Calculated properties

w-BN (P63mc), 10 GPa by PBEsol on HSE06 bands+SOC -> electron mobility at 300 K (mean over directions) 3148 cm²/(V s), electron mobility at 300 K (in the basal plane) 2807 cm²/(V s), electron mobility at 300 K (along c) 3832 cm²/(V s), hole mobility at 300 K (mean over directions) 569.7 cm²/(V s), hole mobility at 300 K (in the basal plane) 634.1 cm²/(V s), hole mobility at 300 K (along c) 441.0 cm²/(V s); vs lab value: BN (cubic, F-43m): hole mobility = 500 cm²/(V s) (300 K, p-type, acceptor concentration 5e18 cm-3), hole mobility = 500 cm²/(V s) (5e+18 carriers per cm³, Hall mobility, p-type); BN (cubic, F-43m) at ambient pressure: electron mobility = 200 cm²/(V s) (300 K), hole mobility = 500 cm²/(V s) (300 K); BN (zincblende, F-43m): electron mobility = 200 cm²/(V s) (n-type, highest achieved, donor density 6e16 cm-3)
2H-SiC, ε_biax = +1% in the (10-10) plane by PBEsol on HSE06 bands+SOC -> electron mobility at 300 K (mean over directions) 1578 cm²/(V s), electron mobility at 300 K (in the strained plane, on average) 1728 cm²/(V s), electron mobility at 300 K (normal to the strained plane) 1280 cm²/(V s), hole mobility at 300 K (mean over directions) 287.2 cm²/(V s), hole mobility at 300 K (in the strained plane, on average) 158.2 cm²/(V s), hole mobility at 300 K (normal to the strained plane) 545.1 cm²/(V s); vs lab value: SiC (4H, P63mc): hole mobility = 115 cm²/(V s) (298 K, undoped); unstrained SiC (phase not stated): electron mobility = 950 cm²/(V s)
rutile GeO2 (P42/mnm), 1.5 GPa by PBEsol on HSE06 bands+SOC -> electron mobility at 300 K (mean over directions) 397.2 cm²/(V s), electron mobility at 300 K (in the basal plane) 348.4 cm²/(V s), electron mobility at 300 K (along c) 494.8 cm²/(V s)
MgGeN2 (P3m1) by PBEsol on HSE06 bands+SOC -> electron mobility at 300 K (mean over directions) 583.0 cm²/(V s), electron mobility at 300 K (in the basal plane) 630.9 cm²/(V s), electron mobility at 300 K (along c) 487.1 cm²/(V s), electron mobility at 300 K (in the strained plane, on average) 630.9 cm²/(V s), electron mobility at 300 K (normal to the strained plane) 487.1 cm²/(V s)
InN, 5 GPa by PBEsol on HSE06 bands+SOC -> electron mobility at 300 K (mean over directions) 3690 cm²/(V s), electron mobility at 300 K (in the basal plane) 3988 cm²/(V s), electron mobility at 300 K (along c) 3094 cm²/(V s), hole mobility at 300 K (mean over directions) 51.99 cm²/(V s), hole mobility at 300 K (in the basal plane) 58.73 cm²/(V s), hole mobility at 300 K (along c) 38.52 cm²/(V s); vs lab value: InN (P63mc) at ambient pressure: electron mobility = 3100 cm²/(V s) (300 K, Hall mobility, relatively pure samples); InN (wurtzite, P63mc) at ambient pressure: electron mobility = 3200 cm²/(V s), hole mobility = 30 cm²/(V s) (300 K)
rutile SnO2 by PBEsol on HSE06 bands+SOC -> electron mobility at 300 K (mean over directions) 338.5 cm²/(V s), electron mobility at 300 K (in the basal plane) 290.0 cm²/(V s), electron mobility at 300 K (along c) 435.6 cm²/(V s), electron mobility at 300 K (in the strained plane, on average) 290.0 cm²/(V s), electron mobility at 300 K (normal to the strained plane) 435.6 cm²/(V s); vs lab value: electron mobility = 240 cm²/(V s) (rutile, single crystal, 300 K, Hall mobility), electron mobility = 260 cm²/(V s), electron mobility = 260 cm²/(V s) (single crystal, undoped)
AlAs, +4.5% uniaxial deformation along [001] by PBEsol on HSE06 bands+SOC -> electron mobility at 300 K (mean over directions) 453.7 cm²/(V s), electron mobility at 300 K (along the stress) 577.0 cm²/(V s), electron mobility at 300 K (across the stress, on average) 392.0 cm²/(V s), hole mobility at 300 K (mean over directions) 341.8 cm²/(V s), hole mobility at 300 K (along the stress) 241.8 cm²/(V s), hole mobility at 300 K (across the stress, on average) 391.8 cm²/(V s); vs lab value: unstrained AlAs (F-43m): electron mobility = 294 cm²/(V s) (295 K, Hall mobility), hole mobility = 100 cm²/(V s) (approximate)
ZnSiN2 (R3m), ε_biax = +4.5% in the (11-20) plane by PBEsol on HSE06 bands+SOC -> electron mobility at 300 K (mean over directions) 444.3 cm²/(V s), electron mobility at 300 K (in the strained plane, on average) 395.0 cm²/(V s), electron mobility at 300 K (normal to the strained plane) 542.8 cm²/(V s), hole mobility at 300 K (mean over directions) 36.19 cm²/(V s), hole mobility at 300 K (in the strained plane, on average) 11.65 cm²/(V s), hole mobility at 300 K (normal to the strained plane) 85.26 cm²/(V s)
Al2InN3 (P3m1) by PBEsol on HSE06 bands+SOC -> electron mobility at 300 K (mean over directions) 785.0 cm²/(V s), electron mobility at 300 K (in the basal plane) 721.3 cm²/(V s), electron mobility at 300 K (along c) 912.4 cm²/(V s), hole mobility at 300 K (mean over directions) 26.35 cm²/(V s), hole mobility at 300 K (in the basal plane) 39.22 cm²/(V s), hole mobility at 300 K (along c) 0.607 cm²/(V s)
Ga2InN3 (I-4m2) by PBEsol on HSE06 bands+SOC -> electron mobility at 300 K (mean over directions) 2056 cm²/(V s), electron mobility at 300 K (in the basal plane) 2016 cm²/(V s), electron mobility at 300 K (along c) 2135 cm²/(V s), hole mobility at 300 K (mean over directions) 100.3 cm²/(V s), hole mobility at 300 K (in the basal plane) 104.9 cm²/(V s), hole mobility at 300 K (along c) 90.99 cm²/(V s); vs lab value: Ga2InN3 (alloy, P63mc): electron mobility = 30 cm²/(V s) (film, doped, 300 nm, 1.7e+19 carriers per cm³, in the basal plane, 295 K, Hall mobility, mid-infrared optical Hall effect), electron mobility = 65 cm²/(V s) (film, doped, 300 nm, 1.7e+19 carriers per cm³, along c, 295 K, Hall mobility, mid-infrared optical Hall effect)
GaAlN2 (P3m1), +1.2% biaxial strain in the (0001) plane by PBEsol on HSE06 bands+SOC -> electron mobility at 300 K (mean over directions) 1076 cm²/(V s), electron mobility at 300 K (in the strained plane, on average) 1191 cm²/(V s), electron mobility at 300 K (normal to the strained plane) 847.4 cm²/(V s), hole mobility at 300 K (mean over directions) 40.72 cm²/(V s), hole mobility at 300 K (in the strained plane, on average) 32.78 cm²/(V s), hole mobility at 300 K (normal to the strained plane) 56.60 cm²/(V s); vs lab value: Al0.5Ga0.5N (alloy, P63mc): electron mobility = 74 cm²/(V s) (film, 4.4e+18 carriers per cm³, n-type, Si-In co-doped); Al0.5Ga0.5N (alloy, wurtzite, P63mc): hole mobility = 2.7 cm²/(V s) (film, 2.2e+17 carriers per cm³, p-type, Mg-doped, on AlN/sapphire template)
GaInN2 (P-4m2), -1.2% uniaxial deformation along [001] by PBEsol on HSE06 bands+SOC -> electron mobility at 300 K (mean over directions) 2803 cm²/(V s), electron mobility at 300 K (along the stress) 2636 cm²/(V s), electron mobility at 300 K (across the stress, on average) 2886 cm²/(V s), hole mobility at 300 K (mean over directions) 117.3 cm²/(V s), hole mobility at 300 K (along the stress) 101.9 cm²/(V s), hole mobility at 300 K (across the stress, on average) 125.0 cm²/(V s)
AlBP2 (R3m), +1.6% uniaxial deformation along [0001] by PBEsol on HSE06 bands+SOC (remark: doubtful) -> electron mobility at 300 K (mean over directions) 380.1 cm²/(V s), electron mobility at 300 K (along the stress) 533.6 cm²/(V s), hole mobility at 300 K (mean over directions) 263.0 cm²/(V s), hole mobility at 300 K (along the stress) 78.13 cm²/(V s), hole mobility at 300 K (across the stress, on average) 355.4 cm²/(V s)
AlYN2 (P3m1) by PBEsol on HSE06 bands+SOC -> electron mobility at 300 K (mean over directions) 357.1 cm²/(V s), electron mobility at 300 K (in the basal plane) 401.4 cm²/(V s), electron mobility at 300 K (along c) 268.3 cm²/(V s), electron mobility at 300 K (in the strained plane, on average) 401.4 cm²/(V s), electron mobility at 300 K (normal to the strained plane) 268.3 cm²/(V s)
AlInPAs (P3m1), ε_biax = +1.5% in the (0001) plane by PBEsol on HSE06 bands+SOC -> electron mobility at 300 K (mean over directions) 1026 cm²/(V s), electron mobility at 300 K (in the strained plane, on average) 1320 cm²/(V s), electron mobility at 300 K (normal to the strained plane) 439.4 cm²/(V s), hole mobility at 300 K (mean over directions) 130.1 cm²/(V s), hole mobility at 300 K (in the strained plane, on average) 145.6 cm²/(V s), hole mobility at 300 K (normal to the strained plane) 99.19 cm²/(V s)
rock-salt SrSe, -0.8% uniaxial deformation along [110] by PBEsol on HSE06 bands+SOC -> electron mobility at 300 K (mean over directions) 54.58 cm²/(V s), electron mobility at 300 K (along the stress) 54.61 cm²/(V s), electron mobility at 300 K (across the stress, on average) 54.57 cm²/(V s)
BeTe (F-43m), +1% uniaxial strain along [111] by PBEsol on HSE06 bands+SOC -> electron mobility at 300 K (mean over directions) 424.3 cm²/(V s), electron mobility at 300 K (along the stress) 457.3 cm²/(V s), electron mobility at 300 K (across the stress, on average) 407.8 cm²/(V s), hole mobility at 300 K (mean over directions) 777.5 cm²/(V s), hole mobility at 300 K (along the stress) 392.6 cm²/(V s), hole mobility at 300 K (across the stress, on average) 969.9 cm²/(V s); vs lab value: unstrained BeTe (zincblende, F-43m): hole mobility = 20 cm²/(V s) (298 K)
ZnSe, 2 GPa by PBEsol on HSE06 bands+SOC -> electron mobility at 300 K (mean over directions) 848.1 cm²/(V s), hole mobility at 300 K (mean over directions) 89.07 cm²/(V s); vs lab value: ZnSe (F-43m) at ambient pressure: electron mobility = 540 cm²/(V s) (300 K, drift mobility, purest material), hole mobility = 28 cm²/(V s) (298 K)
GaAs by PBEsol on HSE06 bands+SOC -> electron mobility at 300 K (mean over directions) 9113 cm²/(V s), hole mobility at 300 K (mean over directions) 402.3 cm²/(V s); vs lab value: electron mobility = 8500 cm²/(V s) (cubic, 300 K), hole mobility = 400 cm²/(V s) (300 K, handbook's upper value for pure samples)
ZnMgSe2 (R-3m), ε_biax = -1% in the (0001) plane by PBEsol on HSE06 bands+SOC -> electron mobility at 300 K (mean over directions) 181.8 cm²/(V s), electron mobility at 300 K (in the strained plane, on average) 181.5 cm²/(V s), electron mobility at 300 K (normal to the strained plane) 182.4 cm²/(V s), hole mobility at 300 K (mean over directions) 15.12 cm²/(V s), hole mobility at 300 K (in the strained plane, on average) 20.18 cm²/(V s), hole mobility at 300 K (normal to the strained plane) 5.003 cm²/(V s)
B2NP (P3m1) by PBEsol on HSE06 bands+SOC (remark: doubtful) -> electron mobility at 300 K (mean over directions) 473.0 cm²/(V s), electron mobility at 300 K (in the basal plane) 357.8 cm²/(V s), electron mobility at 300 K (along c) 703.5 cm²/(V s), electron mobility at 300 K (along the stress) 357.8 cm²/(V s), electron mobility at 300 K (across the stress, on average) 530.6 cm²/(V s), hole mobility at 300 K (mean over directions) 449.9 cm²/(V s)
zinc-blende AlP (F-43m), -4.5% biaxial strain in the (001) plane by PBEsol on HSE06 bands+SOC -> electron mobility at 300 K (mean over directions) 617.2 cm²/(V s), electron mobility at 300 K (in the strained plane, on average) 546.3 cm²/(V s), electron mobility at 300 K (normal to the strained plane) 758.8 cm²/(V s), hole mobility at 300 K (mean over directions) 150.6 cm²/(V s), hole mobility at 300 K (in the strained plane, on average) 163.5 cm²/(V s), hole mobility at 300 K (normal to the strained plane) 124.8 cm²/(V s); vs lab value: unstrained AlP (F-43m): electron mobility = 80 cm²/(V s) (295 K, Hall mobility)
ZnMgO2 (P4/mmm) by PBEsol on HSE06 bands+SOC (remark: doubtful) -> electron mobility at 300 K (mean over directions) 314.6 cm²/(V s), electron mobility at 300 K (in the basal plane) 313.5 cm²/(V s), electron mobility at 300 K (along c) 316.8 cm²/(V s)
Zn2SSe (P3m1), -0.8% biaxial strain in the (0001) plane by PBEsol on HSE06 bands+SOC -> electron mobility at 300 K (mean over directions) 511.9 cm²/(V s), electron mobility at 300 K (in the strained plane, on average) 502.6 cm²/(V s), electron mobility at 300 K (normal to the strained plane) 530.4 cm²/(V s), hole mobility at 300 K (mean over directions) 83.46 cm²/(V s), hole mobility at 300 K (in the strained plane, on average) 110.9 cm²/(V s), hole mobility at 300 K (normal to the strained plane) 28.59 cm²/(V s)
berndtite (SnS2) (P-3m1), ε_biax = +1% in the (0001) plane by PBEsol on HSE06 bands+SOC -> electron mobility at 300 K (mean over directions) 73.63 cm²/(V s), electron mobility at 300 K (in the strained plane, on average) 77.40 cm²/(V s), electron mobility at 300 K (normal to the strained plane) 66.08 cm²/(V s), hole mobility at 300 K (mean over directions) 19.68 cm²/(V s), hole mobility at 300 K (in the strained plane, on average) 5.987 cm²/(V s), hole mobility at 300 K (normal to the strained plane) 47.05 cm²/(V s); vs lab value: SnS2 (P-3m1): electron mobility = 46 cm²/(V s) (single crystal, 298 K, n-type, vapor transport, annealed 500 C in <1 atm sulfur)
zinc-blende CdSe, ε_biax = -1.6% in the (001) plane by PBEsol on HSE06 bands+SOC -> electron mobility at 300 K (mean over directions) 763.7 cm²/(V s), electron mobility at 300 K (in the strained plane, on average) 765.6 cm²/(V s), electron mobility at 300 K (normal to the strained plane) 759.9 cm²/(V s), hole mobility at 300 K (mean over directions) 61.97 cm²/(V s), hole mobility at 300 K (in the strained plane, on average) 68.73 cm²/(V s), hole mobility at 300 K (normal to the strained plane) 48.46 cm²/(V s); vs lab value: unstrained CdSe (zincblende, F-43m): hole mobility = 10 cm²/(V s) (intrinsic); unstrained CdSe (β, F-43m): electron mobility = 500 cm²/(V s) (single crystal, 300 K, largest measured, nearly pure)
ZnTe (F-43m), +0.5% biaxial strain in the (001) plane by PBEsol on HSE06 bands+SOC -> electron mobility at 300 K (mean over directions) 1425 cm²/(V s), electron mobility at 300 K (in the strained plane, on average) 1427 cm²/(V s), electron mobility at 300 K (normal to the strained plane) 1422 cm²/(V s), hole mobility at 300 K (mean over directions) 169.5 cm²/(V s), hole mobility at 300 K (in the strained plane, on average) 162.4 cm²/(V s), hole mobility at 300 K (normal to the strained plane) 183.8 cm²/(V s); vs lab value: ZnTe (F-43m): hole mobility = 100 cm²/(V s) (300 K, p-type); unstrained ZnTe (sphalerite, F-43m): electron mobility = 340 cm²/(V s) (298 K)
Zn2SeTe (P-4m2), -3.6% biaxial strain in the (001) plane by PBEsol on HSE06 bands+SOC -> electron mobility at 300 K (mean over directions) 898.6 cm²/(V s), electron mobility at 300 K (in the strained plane, on average) 875.9 cm²/(V s), electron mobility at 300 K (normal to the strained plane) 943.9 cm²/(V s), hole mobility at 300 K (mean over directions) 270.5 cm²/(V s), hole mobility at 300 K (in the strained plane, on average) 320.3 cm²/(V s), hole mobility at 300 K (normal to the strained plane) 170.9 cm²/(V s)
HfSiC2 (P-4m2), ε_biax = +2% in the (001) plane by PBEsol on HSE06 bands+SOC -> electron mobility at 300 K (mean over directions) 517.9 cm²/(V s), electron mobility at 300 K (in the strained plane, on average) 661.6 cm²/(V s), electron mobility at 300 K (normal to the strained plane) 230.6 cm²/(V s), hole mobility at 300 K (mean over directions) 251.8 cm²/(V s), hole mobility at 300 K (in the strained plane, on average) 165.1 cm²/(V s), hole mobility at 300 K (normal to the strained plane) 425.1 cm²/(V s)
GaSb, 0.5 GPa by PBEsol on HSE06 bands+SOC -> electron mobility at 300 K (mean over directions) 18960 cm²/(V s), hole mobility at 300 K (mean over directions) 978.5 cm²/(V s); vs lab value: GaSb (ZnS type, F-43m) at ambient pressure: electron mobility = 4000 cm²/(V s); GaSb (cubic, F-43m) at ambient pressure: hole mobility = 1400 cm²/(V s) (300 K)
AlScN2 (P3m1) by PBEsol on HSE06 bands+SOC -> electron mobility at 300 K (mean over directions) 70.07 cm²/(V s), electron mobility at 300 K (in the basal plane) 93.76 cm²/(V s), electron mobility at 300 K (along c) 22.68 cm²/(V s)
GaBP2 (P-4m2), ε_biax = -1.5% in the (001) plane by PBEsol on HSE06 bands+SOC -> electron mobility at 300 K (mean over directions) 1259 cm²/(V s), electron mobility at 300 K (normal to the strained plane) 1895 cm²/(V s), hole mobility at 300 K (mean over directions) 643.8 cm²/(V s), hole mobility at 300 K (in the strained plane, on average) 593.4 cm²/(V s)